Calculated properties

Calculations on In₃Al₅Sb₈ (P3m1) with r2SCAN meta-GGA yield a mean atomic volume of 31.6 Å³/atom.

With rigid-ion Morse (force field), we obtain for BaSrZrSnO6 (F-43m) (+1.2% biaxial strain in the (001) plane) an energy relative to the unstrained structure of 4.329 meV atom⁻¹ and a mean biaxial stress (tension positive) of 3.971 GPa.

With PET-OMat-S (machine-learned potential), we obtain for BaMg2Al2 (Cm) a modulus of rigidity (Hill average) of 16.34 GPa and an isotropic Young's modulus in the Voigt–Reuss–Hill (VRH) scheme of 41.93 GPa.

Calculations on W6GaAl (Pm-3) (-1.2% uniaxial strain along [110]) with DFT (PBEsol) yield an electronic density of states near the Fermi level (within about 0.2 eV) of 0.392 states/eV per atom, an energy relative to the unstrained structure of 2.465 meV atom⁻¹ and a uniaxial normal stress (compression negative) of -4.276 GPa.

Calculations on Mg₂Cd (Cmcm) (+0.8% uniaxial strain along [010]) with DFT (PBE) yield an electronic density of states near the Fermi level (within about 0.2 eV) of 0.324 states/eV per atom, an energy relative to the unstrained structure of 0.250 meV atom⁻¹ and a uniaxial normal stress (compression negative) of 0.551 GPa.

Calculations on CsZnCl₃ (R3̄m) with SevenNet-0 (machine-learned potential) yield a stiffness matrix element C44 of 6.14 GPa, a Poisson's ratio (Voigt–Reuss–Hill average) of 0.334, a longitudinal sound velocity vl (polycrystalline) of 2.946 km/s, a S-wave velocity of the polycrystalline material of 1.471 km/s and a ΘD (elastic) of 161.7 K.

With r2SCAN meta-GGA, we obtain for HfSi (Cmmm) (on the lattice of TiSi) an electronic density of states near the Fermi level (within about 0.2 eV) of 0.297 states/eV per atom, a mean Fermi speed of 7.294 10⁵ m/s, a modulus of rigidity (Hill average) of 100.9 GPa, an isotropic Young's modulus in the Voigt–Reuss–Hill (VRH) scheme of 267.0 GPa, a Poisson's ratio (Voigt–Reuss–Hill average) of 0.324 and a longitudinal sound velocity vl (polycrystalline) of 5.703 km/s.

With PET-OMAD-S (machine-learned potential), we obtain for SnCdSe₂ (P4/mmm) (remark: without LO-TO splitting) a highest-frequency Γ mode without LO–TO splitting of 133 cm-1.

With DFT (PBE), we obtain for Ga₄AlNAs₄ (R3m) a formation energy of -0.25 eV/atom.

With DFT (PBE), we obtain for a sheet of TaSe2 (-0.75% uniaxial strain along a shortest lattice vector) a workfunction of 5.38 eV.

Calculations on Sn₂Ge₃Si₃ (P3m1) (at 8 GPa) with DFT-LDA yield a mean atomic volume of 21.3 Å³/atom.

With DFT (PBE), we obtain for HfZrSnO₆ (P3m1) (at 10 GPa) a mean atomic volume of 10.7 Å³/atom.

With SevenNet-l3i5 (machine-learned potential), we obtain for SrPbZrHfO₆ (Pm) a formation energy of -2.89 eV/atom.

Calculations on InGaAl₄Sb₆ (P3m1) with DFT (PBE) yield a formation energy of -0.14 eV/atom.

With PET-MAD-S 1.6 (machine-learned potential), we obtain for Y2Sc4InN7 (R3m) (+3% biaxial strain in the (11-20) plane) an energy relative to the unstrained structure of 26.73 meV atom⁻¹ and a mean biaxial stress (tension positive) of 10.96 GPa.

With MACE-MPA-0 (machine-learned potential), we obtain for FeCo₂Ni₄Zn (Pmm2) a wavenumber of the lowest-lying optical phonon at the Brillouin zone centre (negative if imaginary) of 133.5 cm-1.

With PBE+D3, we obtain for InGa₃As₂Sb₂ (Cmm2) (+2% biaxial strain in the (001) plane) an energy relative to the unstrained structure of 5.333 meV atom⁻¹ and a mean biaxial stress (tension positive) of 1.485 GPa.

Calculations on PbLa2SnO6 (R3) with DFT-LDA yield a calculated smallest valence-to-conduction band gap at the same k-point of 2.732 eV.

With DFT (PBEsol), we obtain for GaAl₃N₄ (Pm) (+2% biaxial strain in the (010) plane) a cell parameter a of 5.144 angstrom, a lattice parameter b of 3.095 angstrom, a unit cell dimension c of 5.526 angstrom, a ρ_calc of 3.901 g/cm^3, an average nearest-neighbor distance of 1.912 angstrom and a shortest center-to-vertex distance in the N coordination polyhedron of 1.902 angstrom.

Calculations on GeSi₃ (Cm) (+0.75% uniaxial strain along [100]) with DFT (PBEsol) yield a cell parameter a of 20.34 angstrom, a lattice parameter b of 3.883 angstrom, a unit cell dimension c of 6.735 angstrom, a ρ_calc of 3.122 g/cm^3, an average nearest-neighbor distance of 2.368 angstrom and a shortest center-to-vertex distance in the Si coordination polyhedron of 2.353 angstrom.

With DFT (PBE), we obtain for BaLaGaO₄ (I4mm) (+1.5% uniaxial strain along [001]) a cell parameter a of 3.956 angstrom, a unit cell dimension c of 13.19 angstrom, a ρ_calc of 6.596 g/cm^3, a shortest center-to-vertex distance in the O coordination polyhedron of 1.978 angstrom and a mean transverse strain ε_trans of -0.386 %.

With DFT (PBEsol), we obtain for HfZrTi₂O₈ (Cm) (+3.38% shear strain between [010] and [100]) a calculated VBM–CBM gap of 2.91 eV.

Calculations on Hf₂VCN₂ (P3m1) with TPSS (remark: doubtful: it includes the strain energy of another functional's geometry) yield a formation energy of -1.37 eV/atom.

With DFT (PBE), we obtain for trigonal Te (P3₁21) a modulus of rigidity (Hill average) of 14.89 GPa, an isotropic Young's modulus in the Voigt–Reuss–Hill (VRH) scheme of 36.05 GPa, a stiffness matrix element C11 of 28.83 GPa, a stiffness matrix element C12 of 6.67 GPa and a stiffness matrix element C13 of 19.93 GPa. In experiments on Te (P3121), the shear modulus is 16 GPa (trigonal), the Young's modulus is 41.2 GPa (A8), the C11 is 32.6 GPa (at room temperature, on a single crystal), the C12 is 9 GPa (single crystal, 293 K, ultrasonic) and the C13 is 25.7 GPa (single crystal).

With DFT (PBEsol), we obtain for BaSnNCl (R3m) a formation energy of -0.82 eV/atom.

With DFT (PBE), we obtain for Cs2SiF6 (Fm-3m) a calculated smallest valence-to-conduction band gap at the same k-point of 6.923 eV.

Calculations on B₂NP (P6̄m2) with PET-OMat-S+D3(BJ) (machine-learned potential) yield a formation energy of 0.15 eV/atom.

Calculations on TaW₅ (P2/m) with RPBE (remark: doubtful: it includes the strain energy of another functional's geometry) yield a formation energy of -0.01 eV/atom.

With MACE-MPA-0 (machine-learned potential), we obtain for Ag₂ReMoO₆ (R3̄) a stiffness matrix element C44 of 63.54 GPa.

Calculations on Ru2CoNiAl4 (Cmmm) (-2% biaxial strain in the (001) plane) with r2SCAN meta-GGA yield a mean atomic volume of 12.2 Å³/atom.

With PET-OMat-S (machine-learned potential), we obtain for TaMo₂N₃ (P6̄m2) a formation energy of -0.64 eV/atom.

Calculations on Co₃NiTi₄ (Im3̄m) with PET-OMat-S (machine-learned potential) yield a mean atomic volume of 13.3 Å³/atom.